{"compound": "InSc3O6 (indium scandium oxide)", "space_group": "Cm, no. 8", "system": "(010) biaxial strain, ε = +3.6%", "method": "GGA-PBEsol", "mean electron mass [m_e]": 0.57}
{"compound": "CdZnSe2 (cadmium zinc selenide)", "space_group": "P6_3mc, no. 186", "system": "(0001) biaxial strain, ε = -1.5%", "method": "GGA-PBEsol", "strain normal to the (0001) plane [%]": 1.124}
{"compound": "Pb3ZrTi2O9", "space_group": "P4mm", "method": "GGA-PBEsol", "volume [Å³/atom]": 13}
{"compound": "Pb3HfSn2O9", "space_group": "P4/mmm", "method": "SevenNet-l3i5 (machine-learned potential)", "energy of formation [eV/atom]": -1.8}
{"compound": "SrZrO3 (strontium zirconium oxide)", "space_group": "R3m, no. 160", "method": "GGA-PBE", "density [g/cm³]": 5.161, "mean distance to the nearest neighbour [Å]": 2.178, "lattice constant a [Å]": 5.890, "lattice constant c [Å]": 7.288, "mean distance from the Zr site to its 6 nearest neighbours [Å]": 2.094, "experimental value": "SrZrO3 (Pnma): density = 5.48 g/cm³"}
{"compound": "Mn2FeO3 (manganese iron oxide)", "space_group": "P-3m1, no. 164", "method": "HSE", "theoretical band gap [eV]": 0.0}
{"compound": "HfTiSi4 (hafnium titanium silicide)", "space_group": "Amm2, no. 38", "system": "(001) biaxial strain, ε = -1.5%", "method": "WC", "density of states within about 0.2 eV of the Fermi level [states/eV per atom]": 0.231}
{"compound": "SnSiC2", "space_group": "P3m1, no. 156", "method": "GGA-PBEsol", "hole mass (harmonic mean over directions) [m_e]": 0.477, "shear modulus (Hill average) [GPa]": 116.8, "Young's modulus (Hill average) [GPa]": 284.9, "elastic constant C11 [GPa]": 333.6, "elastic constant C12 [GPa]": 96.47}
{"compound": "fcc Ag", "method": "r²SCAN", "density of states within about 0.2 eV of the Fermi level [states/eV per atom]": 0.258, "mean Fermi velocity [10⁵ m/s]": 14.71, "shear modulus (Hill average) [GPa]": 29.97, "Young's modulus (Hill average) [GPa]": 82.07, "elastic constant C11 [GPa]": 125.9, "elastic constant C12 [GPa]": 94.15, "experimental value": "shear modulus = 30.3 GPa (293 K, isotropic aggregate), Young's modulus = 75 GPa (293 K), C11 = 124 GPa (single crystal, 300 K), C12 = 93.7 GPa (single crystal, 300 K, adiabatic)"}
{"compound": "Ba2BiTaO6 (barium bismuth tantalum oxide)", "space_group": "Pmm2, no. 25", "system": "(001) biaxial strain, ε = +3%", "method": "HSE06@PBE", "theoretical smallest direct gap [eV]": 3.357, "experimental value": "Ba2BiTaO6 (R-3): band gap = 3.2 eV (film, 40 nm, optical absorption)"}
{"compound": "Au-Cu-Sn compound Au2CuSn3", "space_group": "P6_3/mcm, no. 193", "method": "GGA-PBEsol", "density of states within about 0.4 eV of the Fermi level [states/eV per atom]": 0.356}
{"compound": "In3AlO6 (indium aluminum oxide)", "space_group": "R3, no. 146", "system": "under biaxial strain of +1.6% in the (0001) plane, other dimensions fixed", "method": "LDA", "mean distance to the nearest neighbour [Å]": 2.004, "shortest distance from In to its first shell of neighbours [Å]": 2.115, "longest distance from In to its first shell of neighbours [Å]": 2.280}
{"compound": "InGaAlAs3 (indium gallium aluminum arsenide)", "space_group": "Cm, no. 8", "system": "uniaxially strained by +1% along [001]", "method": "GFN1-xTB (tight binding)", "volume [Å³/atom]": 24}
{"compound": "HfZrAs4 (hafnium zirconium arsenide)", "space_group": "Pmn2_1, no. 31", "system": "(100) biaxial strain, ε = -3%", "method": "LDA", "theoretical band gap [eV]": 0.0}
{"compound": "NiSbTe4", "space_group": "P2/m, no. 10", "system": "(010) biaxial strain, ε = +0.8%", "method": "SCAN", "density of states within about 0.2 eV of the Fermi level [states/eV per atom]": 0.567}
{"compound": "LiLaSnP2", "space_group": "Pmmm", "system": "on the lattice of LiLaPbP2", "method": "GGA-PBE", "density of states within about 0.2 eV of the Fermi level [states/eV per atom]": 0.319}